1. In3Ga2As3Sb2 [Imm2], +3% uniaxial strain along [010]: MACE-MPA-0 (machine-learned potential) average volume per atom 30.1 A^3/atom
2. InGaAsSb [P4/mmm], at 1.5 GPa: r2SCAN+rVV10 average volume per atom 22.9 A^3/atom
3. C16H8Te3 [P2_12_12_1, #19]: rVV10 average volume per atom 13.3 A^3/atom
4. CdHgMg2Te4 [P3m1, #156]: PBEsol average volume per atom 33.9 A^3/atom
5. Rh5Ag3 [Pmm2]: r²SCAN average volume per atom 15.0 A^3/atom
6. LiO2Y [P4/nmm, #129]: mBEEF average volume per atom 12.3 A^3/atom [experiment: LiO2Y (P21/c): volume 12.87 Å³/atom (diffraction)]
7. HfTi2Zn3 [P4/mmm]: HSEsol average volume per atom 15.7 A^3/atom
8. Ba5O14SrTi4 [Amm2, #38], uniaxial strain ε = +1% along [001]: rigid-ion Morse (force field) average volume per atom 14.1 A^3/atom